Simulation summary

r2SCAN meta-GGA gives the (130) surface of KCaI3 (Cmcm) a VBM depth below vacuum of 5.9 eV.
r2SCAN+U predicts that a (010)-oriented surface of M'-LuTaO4 has a VBM depth below vacuum of 8.0 eV.
r2SCAN+rVV10 gives a (001)-oriented surface of Ba2CuO3 (Immm, no. 71) a VBM depth below vacuum of 2.0 eV.
r2SCAN meta-GGA predicts that the (010) surface of Cs2CdTe2 (Ibam) has a VBM depth below vacuum of 3.7 eV.
r2SCAN+rVV10 gives a (010)-oriented surface of CsTeF5 (Pbcm, no. 57) a VBM depth below vacuum of 7.6 eV.
r2SCAN meta-GGA predicts that a (001)-oriented surface of Hf2ZrN4 (Cmcm, no. 63) has a VBM depth below vacuum of 5.5 eV.
r2SCAN+rVV10 gives a (010)-oriented surface of K2Th2Se5 (Cmcm, no. 63) a VBM depth below vacuum of 3.2 eV.
r2SCAN meta-GGA predicts that the (100) surface of Al2Mo3O12 (Pbcn) has a VBM depth below vacuum of 8.5 eV.
r2SCAN meta-GGA predicts that a (001)-oriented surface of NaBaBO3 (C2/m, no. 12) has a VBM depth below vacuum of 3.5 eV.
r2SCAN meta-GGA gives the (001) surface of MgCd4O5 (I4/m) a VBM depth below vacuum of 4.9 eV.
r2SCAN+rVV10 predicts that a (110)-oriented surface of chalcopyrite CuAlS2 has a VBM depth below vacuum of 5.7 eV.
r2SCAN+U predicts that a (100)-oriented surface of AlVMoO7 (Pnma, no. 62) has a VBM depth below vacuum of 8.5 eV.
r2SCAN+rVV10 gives a (100)-oriented surface of Pb2TeO5 (C2/c, no. 15) a VBM depth below vacuum of 6.0 eV.
r2SCAN+rVV10 predicts that the (110) surface of MgZnS2 (Pna21) has a VBM depth below vacuum of 6.7 eV.
r2SCAN+rVV10 predicts that a (130)-oriented surface of BaLaCuTe3 (Cmcm, no. 63) has a VBM depth below vacuum of 4.3 eV.
r2SCAN+rVV10 predicts that a (100)-oriented surface of BaHo2Te4 (Pnma, no. 62) (remark: 4f levels left out) has a VBM depth below vacuum of 4.5 eV.
DFT (PBEsol) gives a (10-14)-oriented surface of calcite-type GaBO3 a VBM depth below vacuum of 7.5 eV.
r2SCAN meta-GGA gives a (201)-oriented surface of KTl3Se2 (C2/m, no. 12) a VBM depth below vacuum of 3.5 eV.
r2SCAN+rVV10 gives a (101)-oriented surface of tetragonal ZrO2 a VBM depth below vacuum of 7.3 eV.
r2SCAN+rVV10 gives a (010)-oriented surface of ordered MgSn0.5Ge0.5N2 (Pmn21, no. 31) a VBM depth below vacuum of 4.9 eV.
r2SCAN+rVV10 predicts that a (001)-oriented surface of PbY2Te4 (P2/m, no. 10) has a VBM depth below vacuum of 4.6 eV.
DFT-LDA gives a (10-10)-oriented surface of YCo(CN)6 (P63/mmc, no. 194) (spin-restricted) a VBM depth below vacuum of 7.3 eV.
When SrZn2P2 (P-3m1) is measured, the ionisation energy is 5 eV (powder, photoelectron yield spectroscopy). r2SCAN meta-GGA predicts that a (10-11)-oriented surface of SrZn2P2 (P-3m1, no. 164) has a VBM depth below vacuum of 3.7 eV.
r2SCAN meta-GGA predicts that a (10-1)-oriented surface of Bi4CdO8 (P-1, no. 2) has a VBM depth below vacuum of 4.5 eV.